{"formula": "Bi2O2Se", "sg": "I4/mmm", "case": "+2.4% biaxial strain in the (110) plane", "xc": "PBEsol", "out-of-plane strain ε_⊥ for the (110) orientation [%]": -1.329}
{"formula": "Ca2TiFeO6", "sg": "P4/mmm", "xc": "PET-OMat-S (machine-learned potential)", "bulk modulus B_0 [GPa]": 160}
{"formula": "BaNbIr₆Si₄", "sg": "P6/mmm", "xc": "SCAN", "remark": "doubtful: it includes the strain energy of another functional's geometry", "ΔE_f [eV atom⁻¹]": -0.48}
{"formula": "ordered Ge₂.₅Si₀.₅C", "sg": "R3m", "case": "+2% equibiaxial strain in (0001), other strain components zero", "xc": "r2SCAN", "remark": "doubtful", "density of states within about 0.2 eV of the Fermi energy [states/eV per atom]": 0.066}
{"formula": "antimony", "sg": "R3̄m", "xc": "PET-OMAD-S (machine-learned potential)", "remark": "doubtful: it includes the strain energy of another functional's geometry", "ΔE relative to R3̄m [meV/atom]": 0.25}
{"formula": "CaGa2SnO6", "sg": "R-3", "case": "at 3 GPa", "xc": "PBEsol", "remark": "without LO-TO splitting", "top zone-centre optical mode [cm^-1]": 608}
{"formula": "BaCaHf2O6", "sg": "P4/mmm", "xc": "PBE", "lowest ω_opt(Γ) (< 0 if imaginary) [cm^-1]": -126.2}
{"formula": "Li2CoMnO4", "sg": "I-4m2", "xc": "PBE+U", "magnetic moment [μB/atom]": 0.93}
{"formula": "Mg2CuO3", "sg": "Immm", "case": "+0.8% uniaxial strain along [010]", "xc": "PBE", "magnetic moment [μB/atom]": 0.16}
{"formula": "19H-silicon carbide", "sg": "P3m1", "xc": "CHGNet 0.3.0+D3(BJ) (machine-learned potential)", "cell volume per atom [A^3/atom]": 10.3, "experiment": "volume = 10.34 Å³/atom (diffraction)"}
{"formula": "W₂NbGeSi₅", "sg": "I4mm", "xc": "PET-MAD-S 1.6 (machine-learned potential)", "lowest ω_opt(Γ) (< 0 if imaginary) [cm^-1]": 109.2}
{"formula": "PtNi₃GeSi₃", "sg": "Pm", "xc": "PBE", "density of states within about 0.2 eV of the Fermi energy [states/eV per atom]": 0.313}